Computed values

PBEsol run on HfLu₂O₅ (C2/c), constrained to the Lu₂TiO₅ lattice (remark: without LO-TO splitting) finished: highest optical phonon frequency at Γ = 791 cm^-1
PBEsol run on MoAl2Cu (Pmmm) (remark: without LO-TO splitting) finished: highest optical phonon frequency at Γ = 325 cm^-1
PBEsol run on InZr₂N (P6₃/mmc), uniaxially strained by +0.75% along [0001] (remark: without LO-TO splitting) finished: highest optical phonon frequency at Γ = 527 cm^-1
PBEsol run on Al₂CaSi₂O₈ (P3̄) (remark: without LO-TO splitting) finished: highest optical phonon frequency at Γ = 1161 cm^-1
LDA run on MgSiF₆ (Fm3̄m) (remark: without LO-TO splitting) finished: highest optical phonon frequency at Γ = 768 cm^-1
r2SCAN run on CuIrZr (Cmcm), at p = 20 GPa (remark: without LO-TO splitting) finished: highest optical phonon frequency at Γ = 273 cm^-1
r2SCAN run on ordered Cd₀.₂₅Hg₀.₂₅Zn₀.₅Se (P4̄2m) (remark: without LO-TO splitting) finished: highest optical phonon frequency at Γ = 198 cm^-1
r2SCAN run on PbRb₂Se₂O₈ (R3̄m) (remark: without LO-TO splitting) finished: highest optical phonon frequency at Γ = 905 cm^-1
PBEsol run on Ti₄ScHf₃As₄ (I4mm) (remark: without LO-TO splitting) finished: highest optical phonon frequency at Γ = 369 cm^-1
r2SCAN run on PtRbO₆I (P312), biaxial ε∥ = +0.8%, (112̄0) plane (remark: without LO-TO splitting) finished: highest optical phonon frequency at Γ = 663 cm^-1
r2SCAN run on NiYAs (P6₃/mmc) (remark: without LO-TO splitting) finished: highest optical phonon frequency at Γ = 273 cm^-1
HSE06 run on NiSi2 (Fm-3m), +2.4% biaxial strain in the (111) plane (remark: without LO-TO splitting) finished: highest optical phonon frequency at Γ = 336 cm^-1
r2SCAN run on Ru₂V (Immm) (remark: without LO-TO splitting) finished: highest optical phonon frequency at Γ = 236 cm^-1
PET-OMAD-S (machine-learned potential) run on Ag2ZnGeS2Te2 (Fmm2) (remark: without LO-TO splitting) finished: highest optical phonon frequency at Γ = 308 cm^-1
PET-OMat-S (machine-learned potential) run on VTaCu₆Te₈ (P4̄m2) (remark: without LO-TO splitting) finished: highest optical phonon frequency at Γ = 288 cm^-1
vdW-DF-cx run on HfPdCuSi2 (I-4m2) (remark: without LO-TO splitting) finished: highest optical phonon frequency at Γ = 558 cm^-1
PBEsol run on Cu₄TiMg (Cmmm) (remark: without LO-TO splitting) finished: highest optical phonon frequency at Γ = 318 cm^-1
rVV10 run on ZrMoSeTe3 (P3m1) (remark: without LO-TO splitting) finished: highest optical phonon frequency at Γ = 252 cm^-1
r2SCAN run on MoSr₂O₅ (C2), at p = 6 GPa (remark: without LO-TO splitting) finished: highest optical phonon frequency at Γ = 827 cm^-1
optB88-vdW run on HfSn₂S₂Se₄ (P3m1) (remark: without LO-TO splitting) finished: highest optical phonon frequency at Γ = 303 cm^-1
HSE06 run on Zn₃BeSe₄ (I4̄2m) (remark: without LO-TO splitting) finished: highest optical phonon frequency at Γ = 475 cm^-1
optPBE-vdW run on ordered Cd₀.₂₅Zn₀.₇₅Se₀.₇₅Te₀.₂₅ (P3m1), uniaxially strained by +0.75% along [112̄0] (remark: without LO-TO splitting) finished: highest optical phonon frequency at Γ = 211 cm^-1
PBEsol run on ZnO (F4̄3m), -2.4% uniaxial deformation along [110], cell otherwise fixed (remark: without LO-TO splitting) finished: highest optical phonon frequency at Γ = 410 cm^-1 [observed: unstrained ZnO (P63mc): highest zone-centre phonon = 551.7 cm⁻¹ (single crystal, 10 K, inelastic neutron scattering)]
r2SCAN run on L10 PtFe (P4/mmm), at p = 3 GPa (remark: without LO-TO splitting) finished: highest optical phonon frequency at Γ = 247 cm^-1
r2SCAN run on ScSbO₄ (Cmmm), uniaxially strained by +1.6% along [010] (remark: without LO-TO splitting) finished: highest optical phonon frequency at Γ = 773 cm^-1
rVV10 run on Pt₂SnHfSe₈ (P2/m) (remark: without LO-TO splitting) finished: highest optical phonon frequency at Γ = 220 cm^-1
PBEsol run on PbSiO₃ (Pm3̄m) (remark: without LO-TO splitting) finished: highest optical phonon frequency at Γ = 555 cm^-1
r2SCAN run on TlInS (Cmcm), -2.4% biaxial strain in the (001) plane, other dimensions held (remark: without LO-TO splitting) finished: highest optical phonon frequency at Γ = 224 cm^-1
PBEsol run on RbNaPtC2 (P3m1) (remark: without LO-TO splitting) finished: highest optical phonon frequency at Γ = 1793 cm^-1
SevenNet-0 (machine-learned potential) run on CrPbF₆ (R3̄) (remark: doubtful: it relaxed to a cell whose proportions differ from the given one's by over 8%; without LO-TO splitting) finished: highest optical phonon frequency at Γ = 419 cm^-1
PBEsol run on Bi₂O₂S (Pnnm), uniaxially strained by +1% along [001] (remark: doubtful: this method may have relaxed the cell to another structure than the given one; without LO-TO splitting) finished: highest optical phonon frequency at Γ = 515 cm^-1
BEEF-vdW run on WSSe (R3m) (remark: without LO-TO splitting) finished: highest optical phonon frequency at Γ = 404 cm^-1 [observed: WSSe (Janus 2H-type monolayer, P3m1): highest zone-centre phonon = 423 cm⁻¹ (monolayer, 10 K, Raman)]